Computed values

ordered InSe0.5S0.5 in R3m, #160 by PBE+D3(BJ) => elastic constant C13 14.03 GPa, elastic constant C33 34.71 GPa, elastic constant C44 10.42 GPa, Poisson's ratio ν_H in the Hill approximation 0.271
Ba2VTaO6 in P4/mmm by PBEsol => elastic constant C13 86.99 GPa, elastic constant C33 281.4 GPa, elastic constant C44 106.7 GPa, maximum local spin moment 1.529 Bohr magnetons
Li2Ag in P6/mmm by PBE => elastic constant C13 16.33 GPa, elastic constant C33 99.95 GPa, elastic constant C44 8.30 GPa, Poisson's ratio ν_H in the Hill approximation 0.325, polycrystalline P-wave velocity 3.563 km/s, shear sound speed (polycrystalline) 1.815 km/s
ZrSi4C5 in I-4, #82 by PBEsol => elastic constant C13 152.0 GPa, elastic constant C33 310.4 GPa, elastic constant C44 124.4 GPa, Poisson's ratio ν_H in the Hill approximation 0.288, polycrystalline P-wave velocity 9.271 km/s, shear sound speed (polycrystalline) 5.055 km/s
ordered In0.5Al0.5N in P-4m2, #115, on the lattice of GaAlN2 by PBEsol => elastic constant C13 287.6 GPa, elastic constant C33 328.1 GPa, elastic constant C44 82.52 GPa, Poisson's ratio ν_H in the Hill approximation 0.408, polycrystalline P-wave velocity 7.734 km/s, shear sound speed (polycrystalline) 3.046 km/s
Hg3SeTe2 in P3m1, #156 by PBE (remark: doubtful) => elastic constant C13 23.40 GPa, elastic constant C33 63.00 GPa, elastic constant C44 11.39 GPa
ZnSiN2 in P3m1 by PBEsol => elastic constant C13 90.85 GPa, elastic constant C33 401.6 GPa, elastic constant C44 73.00 GPa, Poisson's ratio ν_H in the Hill approximation 0.281, polycrystalline P-wave velocity 8.006 km/s, shear sound speed (polycrystalline) 4.421 km/s
GaAl2AsSb2 in P3m1 by LDA => elastic constant C13 31.61 GPa, elastic constant C33 121.4 GPa, elastic constant C44 29.80 GPa, Poisson's ratio ν_H in the Hill approximation 0.263, empirical-model Hv 5.171 GPa, polycrystalline P-wave velocity 4.805 km/s
Zr8O13 in R-3, #148 by PBE => elastic constant C13 106.0 GPa, elastic constant C33 202.8 GPa, elastic constant C44 77.85 GPa, Poisson's ratio ν_H in the Hill approximation 0.316, polycrystalline P-wave velocity 6.658 km/s, shear sound speed (polycrystalline) 3.450 km/s
rutile TiO2 in P42/mnm by PBE => elastic constant C13 146.9 GPa, elastic constant C33 471.4 GPa, elastic constant C44 114.8 GPa, Poisson's ratio ν_H in the Hill approximation 0.276, polycrystalline P-wave velocity 9.232 km/s, shear sound speed (polycrystalline) 5.133 km/s [experiment: C13 149 GPa (rutile, single crystal, 293 K), C33 469.9 GPa (rutile, single crystal), C44 124.43 GPa (rutile, single crystal, 298 K), Poisson's ratio 0.28 (rutile), longitudinal speed of sound 9.21 km/s (rutile, isotropic polycrystalline average), transverse speed of sound 5.076 km/s (rutile, single crystal, 298 K, Hill average from single-crystal constants, Brillouin scattering)]
ZrAlC2 in P4/mmm, #123 by PBE => elastic constant C13 116.0 GPa, elastic constant C33 317.8 GPa, elastic constant C44 89.81 GPa, Poisson's ratio ν_H in the Hill approximation 0.270, polycrystalline P-wave velocity 8.123 km/s, shear sound speed (polycrystalline) 4.561 km/s
Cs2RbGe3I9 in P-3m1, #164 by PBE => elastic constant C13 12.77 GPa, elastic constant C33 28.54 GPa, elastic constant C44 12.87 GPa
NiCuAl in P3m1, #156 by PBEsol => elastic constant C13 95.57 GPa, elastic constant C33 300.3 GPa, elastic constant C44 57.88 GPa, free-carrier plasma energy averaged over all directions 5.926 eV, in-plane Drude plasma frequency 5.392 eV, ħω_p,c 6.871 eV
GeCS4 in I-4 by PBEsol => elastic constant C13 31.19 GPa, elastic constant C33 61.19 GPa, elastic constant C44 37.46 GPa, Poisson's ratio ν_H in the Hill approximation 0.211, polycrystalline P-wave velocity 4.706 km/s, shear sound speed (polycrystalline) 2.848 km/s
ordered GaTe0.25Se0.25S0.5 in P3m1, #156 by PBE+D3(BJ) => elastic constant C13 11.47 GPa, elastic constant C33 35.75 GPa, elastic constant C44 11.12 GPa
Pb2FeTaO6 (lead iron tantalate) in P4/mmm, #123 by PBEsol (remark: not the ground state) => elastic constant C13 89.61 GPa, elastic constant C33 147.6 GPa, elastic constant C44 72.04 GPa, maximum local spin moment 2.938 Bohr magnetons [experiment: Pb2FeTaO6 (alloy, R3m): ordered moment 3.08 μB (for Fe, 10 K, neutron powder diffraction)]